Simulation summary

With HSE06 hybrid DFT, we obtain for SnTeO$_{5}$ [Pnma] a calculated energy gap of 0.8 eV.
Calculations on HfPtSe$_{4}$ [P-3m1] (-2.25% (0001) biaxial strain) with rev-vdW-DF2 yield a cell length a of 3.652 Å, a c-axis lattice parameter of 11.76 Å, a crystallographic density D$_{x}$ of 8.427 g/cm^3, a mean distance to the closest neighbouring atom of 2.585 Å, a minimum first-shell coordination distance d$_{min}$ of Pt of 2.511 Å and a d$_{max}$ from Pt to its first coordination shell of 2.511 Å.
With DFT (PBEsol), we obtain for L12 TiPt$_{3}$ (-0.5% (110) biaxial strain) a crystallographic density D$_{x}$ of 17.85 g/cm^3, a mean distance to the closest neighbouring atom of 2.743 Å, a minimum first-shell coordination distance d$_{min}$ of Ti of 2.743 Å, a d$_{max}$ from Ti to its first coordination shell of 2.768 Å and a (110) out-of-plane strain of 0.400 %.
With PET-OMAD-S (machine-learned potential), we obtain for MgNa$_{2}$SnSe$_{4}$ [C2/m] an enthalpy of formation of -0.9 eV atom⁻¹.
Calculations on TaNbMoP3 [P3m1] (+1% biaxial strain in the (0001) plane) with DFT (PBE) yield a density of states within about 0.2 eV of the Fermi energy of 0.371 states/eV per atom.
With DFT (PBEsol), we obtain for B2 NiSi [Pm-3m] a cell volume per atom of 11 Å^3/atom. Experimentally, NiSi (Pnma) has a volume of 12.10 Å³/atom (diffraction).
Calculations on CoCuInAl [P4mm] with PET-OMat-S (machine-learned potential) (remark: without LO-TO splitting) yield a highest-frequency Γ mode without LO–TO splitting of 303 cm-1.
With SevenNet-0 (machine-learned potential), we obtain for NiAs-type MoN (+0.75% (0001) biaxial strain) a cell volume per atom of 10 Å^3/atom. In experiments on unstrained MoN (P63mc), the volume is 10.01 Å³/atom (diffraction).